We ran r²SCAN+D3(BJ) on Bi3ScSe3Te3 (R3m, rhombohedral) and found that its electron effective mass is 0.27 mₑ. We ran LDA on Sc2InC (R-3m, rhombohedral) and found that its electronic DOS in a window of about ±0.2 eV centered on the Fermi energy is 0.573 states/eV per atom and its average band velocity magnitude at EF is 3.181 10⁵ m/s. We ran rSCAN on ScPtCoIn (F-43m, cubic) and found that its magnetization M is 0.30 Bohr magnetons per atom. When beryllia (BeO) (P6_3/m, hexagonal) (at 1.5 GPa) is calculated with HSE06+BSE, the exciton binding energy (lowest direct state) is 0.806 eV, the optical gap (lowest bright exciton) is 7.561 eV and the RI at 589 nm (incl. excitons) is 1.684. Experimentally, BeO (P63mc) at ambient pressure has a refractive index of 1.679 (extrapolated to infinite wavelength). Experimentally, BeO (wurtzite, P63mc) at ambient pressure has an exciton binding energy of 175 meV. We ran Stillinger-Weber (force field) on CdHgTe2 (Pmm2, orthorhombic) and found that its lowest zone-centre optic mode frequency (negative when imaginary) is 27.87 cm⁻¹. When BaPdO3 (C2/m, monoclinic) is calculated with MACE-MPA-0 (machine-learned potential), the cell volume per atom is 15.6 Å³/atom. We ran SevenNet-0 (machine-learned potential) on MgAgAl (Imma, orthorhombic) and found that its max. Γ phonon freq. (computed cell) is 420.9 cm⁻¹. When PtAgCu2 (I4/mmm) is calculated with EAM (force field), the lowest zone-centre optic mode frequency (negative when imaginary) is 109.2 cm⁻¹. When AgAuIn2 (P-3m1, trigonal) is calculated with PBEsol, the cell volume per atom is 22.0 Å³/atom. When In4Co4BiSb3 (P-43m) is calculated with MACE-MPA-0 (machine-learned potential), the vL (polycrystal) is 3.701 km s⁻¹, the isotropic aggregate VS is 2.017 km s⁻¹ and the Debye temperature from elastic wave velocities is 245.8 K. When CuAu-type copper indium sulfide ((110) biaxial strain, ε = +1.5%) is calculated with r²SCAN, the theoretical smallest direct gap is 0.255 eV. Measurements on unstrained CuInS2 (I-42d) find a band gap of 1.53 eV (bulk). We ran r²SCAN on Sc3InN4 (C2/m, monoclinic) and found that its ρ_calc is 5.388 g/cc, its average distance from each atom to its closest neighbor is 2.241 Å, its lattice parameter a is 10.64 Å, its b-axis length is 3.226 Å, its lattice parameter c is 5.570 Å and its angle between the a and c axes of the conventional cell is 99.77 degrees. When Y2AsTe (R-3m, rhombohedral) is calculated with r²SCAN, the electronic DOS in a window of about ±0.2 eV centered on the Fermi energy is 0.372 states/eV per atom, the average band velocity magnitude at EF is 6.199 10⁵ m/s, the direction-averaged Drude plasma frequency is 3.991 eV, the free-carrier plasma energy in the ab plane is 4.379 eV, the intraband plasma frequency ωp (E ∥ c) is 3.069 eV and the directionally averaged resistivity–mean free path product is 20.58 10⁻¹⁶ Ω m². When Zn2PBr (I-42d) (-1.5% uniaxial strain along [001], other dimensions held) is calculated with HSE06, the theoretical smallest direct gap is 2.928 eV. When CaAuAl (P4/nmm, tetragonal) is calculated with r²SCAN, the ΔEf is -0.71 eV/atom. We ran Stillinger-Weber (force field) on zinc-blende CdS (F-43m) (+1% biaxial strain in the (111) plane) and found that its strain energy Es is 2.114 meV/atom and its average in-plane stress (tensile positive) is 1.344 GPa. When NbZr3C2N2 (Cmmm, orthorhombic) is calculated with r²SCAN, the ρ_calc is 7.184 g/cc, the average distance from each atom to its closest neighbor is 2.282 Å, the lattice parameter a is 6.482 Å, the b-axis length is 9.219 Å, the lattice parameter c is 3.238 Å and the mean Nb-site bond distance (CN = 6) is 2.269 Å. We ran r²SCAN on AlB2-type manganese diboride (+1.5% [1-100] uniaxial strain) and found that its electronic DOS in a window of about ±0.4 eV centered on the Fermi energy is 0.141 states/eV per atom, its max. Γ phonon freq. (computed cell) is 899.0 cm⁻¹, its highest spin magnetic moment among all atomic sites is 3.018 μ_B, its strain energy Es is 2.840 meV/atom and its σ_uniaxial (tensile > 0) is 7.591 GPa. As measured, unstrained MnB2 (P6/mmm) has an ordered moment of 2.6 μB (powder, for Mn, neutron diffraction). When SnGe7 (P-4m2, tetragonal) is calculated with MACE-MPA-0 (machine-learned potential), the ΔEf is 0.03 eV/atom. We ran PBEsol on RbCu3O2 (P-3m1, trigonal) and found that its K0 is 20 GPa. When CaPd2Zn2 (I4/mmm, tetragonal) is calculated with r²SCAN, the electronic DOS in a window of about ±0.2 eV centered on the Fermi energy is 0.330 states/eV per atom. When SnHfSi2O7 (C2) is calculated with r²SCAN, the electron effective mass is 1.13 mₑ. When LiZnPO4 (I-4) (+1% uniaxial strain along [100]) is calculated with MGGAC, the theoretical bandgap is 5.28 eV. When Sc2GeO5 (Cmc2_1, orthorhombic) (at the lattice parameters of Sc2SiO5) is calculated with rigid-ion Morse (force field) (remark: without LO-TO splitting), the highest-frequency Γ mode without LO–TO splitting is 1068 cm⁻¹.